First-principles data

When IrAuSn2 (P-3m1) is calculated with DFT-r2SCAN, the elastic shear modulus is 40.5 GPa, the elastic modulus is 110 GPa, the Poisson's ratio (μ) is 0.35, the volumetric mass density is 12.4 g/cc, the bulk modulus is 122 GPa and the A^U is 1.3. When Pd2PtTa (No. 119) is calculated with DFT-r2SCAN, the elastic shear modulus is 104 GPa, the elastic modulus is 274 GPa, the Poisson's ratio (μ) is 0.32, the volumetric mass density is 16 g/cc, the bulk modulus is 251 GPa and the A^U is 0.61. We ran r2SCAN+rVV10 on ordered CdTe0.25Se0.25S0.5 (No. 121) and found that its elastic shear modulus is 14.6 GPa, its elastic modulus is 40.3 GPa, its Poisson's ratio (μ) is 0.38, its volumetric mass density is 5.33 g/cc, its bulk modulus is 54.7 GPa and its A^U is 1.2. We ran DFT-r2SCAN on CaLaPd5As2 (P4/mmm) and found that its elastic shear modulus is 33.9 GPa, its elastic modulus is 91.9 GPa, its Poisson's ratio (μ) is 0.36, its volumetric mass density is 8.59 g/cc, its bulk modulus is 106 GPa and its A^U is 0.61. When Ce(OH)2Cl (P21/m) is calculated with r2SCAN+U, the elastic shear modulus is 27.3 GPa, the elastic modulus is 70.3 GPa, the Poisson's ratio (μ) is 0.29, the volumetric mass density is 4.43 g/cc, the bulk modulus is 52.6 GPa and the A^U is 1.3. We ran r2SCAN+rVV10 on Nb2S7Sb2 (No. 44) and found that its elastic shear modulus is 21.4 GPa, its elastic modulus is 49.9 GPa, its Poisson's ratio (μ) is 0.17, its volumetric mass density is 3.89 g/cc, its bulk modulus is 14.0 GPa and its A^U is 4.6. We ran DFT-r2SCAN on magnesium cyanamide (No. 194) and found that its elastic shear modulus is 30.4 GPa, its elastic modulus is 83.2 GPa, its Poisson's ratio (μ) is 0.37, its volumetric mass density is 2.46 g/cc, its bulk modulus is 96.5 GPa and its A^U is 18. We ran DFT-r2SCAN on Mo2B3 (Cmcm) and found that its elastic shear modulus is 178 GPa, its elastic modulus is 450 GPa, its Poisson's ratio (μ) is 0.26, its volumetric mass density is 7.97 g/cc, its bulk modulus is 318 GPa and its A^U is 0.26. We ran r2SCAN+rVV10 on GeRhSe4 (No. 12) and found that its elastic shear modulus is 25.6 GPa, its elastic modulus is 67.3 GPa, its Poisson's ratio (μ) is 0.31, its volumetric mass density is 6.62 g/cc, its bulk modulus is 52.4 GPa and its A^U is 4.8. When C7H5BrN2 (No. 14) is calculated with r2SCAN+rVV10, the elastic shear modulus is 5.1 GPa, the elastic modulus is 13.4 GPa, the Poisson's ratio (μ) is 0.30, the volumetric mass density is 2.01 g/cc, the bulk modulus is 11.1 GPa and the A^U is 5.6. When AlGa2MnS6 (No. 15) is calculated with DFT-r2SCAN, the elastic shear modulus is 39.5 GPa, the elastic modulus is 102 GPa, the Poisson's ratio (μ) is 0.29, the volumetric mass density is 3.59 g/cc, the bulk modulus is 80.3 GPa and the A^U is 0.75. When S4SbTi (No. 10) is calculated with r2SCAN+rVV10, the elastic shear modulus is 23.9 GPa, the elastic modulus is 58.9 GPa, the Poisson's ratio (μ) is 0.24, the volumetric mass density is 3.80 g/cc, the bulk modulus is 26.7 GPa and the A^U is 5.5. When N3NbTi2 (No. 71) is calculated with DFT-r2SCAN, the elastic shear modulus is 184 GPa, the elastic modulus is 460 GPa, the Poisson's ratio (μ) is 0.25, the volumetric mass density is 6.44 g/cc, the bulk modulus is 306 GPa and the A^U is 0.38. When Ca2Ge3Ir4Zr (No. 115) is calculated with DFT-r2SCAN, the elastic shear modulus is 54.3 GPa, the elastic modulus is 144 GPa, the Poisson's ratio (μ) is 0.33, the volumetric mass density is 10.3 g/cc, the bulk modulus is 141 GPa and the A^U is 0.33. We ran DFT-r2SCAN on SrPdSn (Pnma) and found that its elastic shear modulus is 24.2 GPa, its elastic modulus is 64.4 GPa, its Poisson's ratio (μ) is 0.33, its volumetric mass density is 6.98 g/cc, its bulk modulus is 62.9 GPa and its A^U is 0.80. We ran DFT-r2SCAN on AsCa2NSr (No. 123) and found that its elastic shear modulus is 50.8 GPa, its elastic modulus is 119 GPa, its Poisson's ratio (μ) is 0.17, its volumetric mass density is 3.71 g/cc, its bulk modulus is 60.9 GPa and its A^U is 0.14. When AlHfRu (No. 63) is calculated with DFT-r2SCAN, the elastic shear modulus is 76.4 GPa, the elastic modulus is 200 GPa, the Poisson's ratio (μ) is 0.31, the volumetric mass density is 10.1 g/cc, the bulk modulus is 172 GPa and the A^U is 0.50. When Ca2Ni7 (R-3m) is calculated with DFT-r2SCAN, the elastic shear modulus is 58.9 GPa, the elastic modulus is 152 GPa, the Poisson's ratio (μ) is 0.29, the volumetric mass density is 6.51 g/cc, the bulk modulus is 122 GPa and the A^U is 0.13. We ran DFT-r2SCAN on C2Hf3S2Sc (No. 156) and found that its elastic shear modulus is 127 GPa, its elastic modulus is 304 GPa, its Poisson's ratio (μ) is 0.20, its volumetric mass density is 9.27 g/cc, its bulk modulus is 169 GPa and its A^U is 0.01. We ran DFT-r2SCAN on Ag3PtY4 (No. 123) and found that its elastic shear modulus is 30.7 GPa, its elastic modulus is 81.8 GPa, its Poisson's ratio (μ) is 0.33, its volumetric mass density is 7.86 g/cc, its bulk modulus is 81.6 GPa and its A^U is 0.07. When D03 Co3Fe is calculated with DFT-r2SCAN, the elastic shear modulus is 103 GPa, the elastic modulus is 264 GPa, the Poisson's ratio (μ) is 0.28, the volumetric mass density is 8.64 g/cc, the bulk modulus is 204 GPa and the A^U is 1.0. We ran r2SCAN+rVV10 on silver(II) fluoride (No. 60) and found that its elastic shear modulus is 20.3 GPa, its elastic modulus is 52.6 GPa, its Poisson's ratio (μ) is 0.29, its volumetric mass density is 6.25 g/cc, its bulk modulus is 36.9 GPa and its A^U is 2.0. When AgF2 (Pbca) is measured, the density is 5.942 g/cm³ (293 K). When InIr4Sc3 (No. 166) is calculated with DFT-r2SCAN, the elastic shear modulus is 93.6 GPa, the elastic modulus is 241 GPa, the Poisson's ratio (μ) is 0.29, the volumetric mass density is 12.8 g/cc, the bulk modulus is 187 GPa and the A^U is 0.07. We ran DFT-r2SCAN on Cu2(PO4)F (C2/c) and found that its elastic shear modulus is 55.5 GPa, its elastic modulus is 146 GPa, its Poisson's ratio (μ) is 0.32, its volumetric mass density is 4.65 g/cc, its bulk modulus is 130 GPa and its A^U is 0.44. When CaTe2 (No. 140) is calculated with r2SCAN+rVV10, the elastic shear modulus is 24.7 GPa, the elastic modulus is 61.7 GPa, the Poisson's ratio (μ) is 0.25, the volumetric mass density is 5.28 g/cc, the bulk modulus is 40.1 GPa and the A^U is 1.8. When mercury tungstate (No. 15) is calculated with DFT-r2SCAN, the elastic shear modulus is 35.8 GPa, the elastic modulus is 93.5 GPa, the Poisson's ratio (μ) is 0.31, the volumetric mass density is 9.07 g/cc, the bulk modulus is 63.0 GPa and the A^U is 1.5. In the lab, it shows a density of 9.212 g/cm³ (monoclinic) and a bulk modulus of 72.7 GPa (powder, high-pressure X-ray diffraction to 16 GPa). We ran DFT-r2SCAN on CuPt6Sc (No. 123) and found that its elastic shear modulus is 85.4 GPa, its elastic modulus is 228 GPa, its Poisson's ratio (μ) is 0.33, its volumetric mass density is 17.6 g/cc, its bulk modulus is 229 GPa and its A^U is 0.38. When CaAgSeF (P4/nmm) is calculated with DFT-r2SCAN, the elastic shear modulus is 31.0 GPa, the elastic modulus is 80.5 GPa, the Poisson's ratio (μ) is 0.30, the volumetric mass density is 5.56 g/cc, the bulk modulus is 65.9 GPa and the A^U is 0.11. We ran r2SCAN+U on Ge2MgO6V (No. 14) and found that its elastic shear modulus is 56.4 GPa, its elastic modulus is 147 GPa, its Poisson's ratio (μ) is 0.30, its volumetric mass density is 4.54 g/cc, its bulk modulus is 121 GPa and its A^U is 0.17. When CaCl8Na6 (No. 225) is calculated with DFT-r2SCAN, the elastic shear modulus is 14.1 GPa, the elastic modulus is 34.9 GPa, the Poisson's ratio (μ) is 0.24, the volumetric mass density is 2.14 g/cc, the bulk modulus is 22.2 GPa and the A^U is 0.17. When B4Rh5Ru (No. 12) is calculated with DFT-r2SCAN, the elastic shear modulus is 104 GPa, the elastic modulus is 276 GPa, the Poisson's ratio (μ) is 0.32, the volumetric mass density is 9.86 g/cc, the bulk modulus is 259 GPa and the A^U is 0.60. We ran r2SCAN+rVV10 on 1T'-tungsten ditelluride (No. 11) and found that its elastic shear modulus is 18.6 GPa, its elastic modulus is 48.7 GPa, its Poisson's ratio (μ) is 0.31, its volumetric mass density is 9.23 g/cc, its bulk modulus is 30.2 GPa and its A^U is 32. Measurements on WTe2 (Pmn21) find a Young's modulus of 149.1 GPa (monolayer). Measurements on WTe2 (orthorhombic, Pmn21) find a density of 9.43 g/cm³ (298 K).